Simulation summary

* In$_{8}$As$_{7}$P (F$\bar{4}$3m): hybrid DFT (HSE06) computed band gap 0.53 eV
* Gd$_{3}$ScO$_{6}$ (Cmc2$_{1}$): DFT (r2SCAN) (remark: the magnetic order is undecided) maximum atomic magnetic moment μ$_{max}$ 6.87 μ_B, μ$_{0M}$ 0.00 T, lowest energy among non-FM spin configurations, referenced to FM -4 meV per magnetic atom
* A-type Pr$_{2}$O$_{3}$ (P$\bar{3}$m1): the Bethe-Salpeter equation (on r2SCAN's bands, from G0W0's gap) (remark: 4f levels left out) computed first bright exciton energy (based on the G0W0 gap) 5.64 eV
* Cu$_{2}$CdSnTe$_{2}$Se$_{2}$ (Fmm2), (011) slab: DFT (r2SCAN) specific surface energy 0.35 J/m^2
* wolframite NiWO$_{4}$: r2SCAN+U maximum atomic magnetic moment μ$_{max}$ 1.70 μ_B, μ$_{0M}$ 0.00 T, lowest energy among non-FM spin configurations, referenced to FM -8 meV per magnetic atom; vs experimental value: ordered moment = 2.25 μB (single crystal, for Ni, single-crystal neutron diffraction)
* W$_{7}$Mo (R$\bar{3}$m): DFT (r2SCAN) total magnetic moment per atom 0.00 μ_B/atom
* tetragonal Sr$_{2}$CaWO$_{6}$: hybrid DFT (HSE06) computed band gap 4.55 eV; vs experimental value: Sr2CaWO6 (P21/c): optical gap = 3.6 eV (at room temperature, from the onset of optical absorption)
* Ca3Pd7Si4 (C2/m): DFT (r2SCAN) rigidity modulus 44 GPa, Young's modulus 118 GPa
* InAlSb2 (R3m): hybrid DFT (HSE06) V/N 32.1 Å^3/atom
* PdAsSe (P213): phonons alone in r2SCAN, at 300 K electron MFP at 300 K (r²SCAN, incl. SOC correction if any) 5.7 nm, phonon-limited electrical resistivity at 300 K (r2SCAN, including any spin-orbit correction) 38.15 μΩ-cm
* FeNbTe$_{3}$ (P2$_{1}$/m): Meep, on r2SCAN with the gap of HSE06 WGP extinction ratio at 365 nm 22.1 dB, WGP transmittance at 365 nm 66 %
* LiPN2 (I-42d): full matrix elements in PBEsol, on HSE06's bands μ$_{n}$ computed using full matrix elements 310 cm2/V·s
* Cu2AlS3 (Cc), (010) surface: DFT (r2SCAN) specific surface energy 0.59 J/m^2
* Gd$_{2}$W$_{3}$O$_{12}$ (Pbcn): r2SCAN+U with independent particles and r2SCAN+U's gap, at long wavelengths long-wavelength birefringence in the independent-particle approximation 0.006, static refractive index in the independent-particle approximation 1.76
* Y$_{3}$GaO$_{6}$ (Cmc2$_{1}$): hybrid DFT (HSE06) ε$_{∞}$ 3.65, lowest zone-centre optical mode frequency 94 cm⁻¹, highest zone-centre vibrational frequency including the LO shift 699 cm⁻¹
* Zn2InGaO5 (P63/mmc): DFT (r2SCAN) bulk modulus B$_{0}$ 173 GPa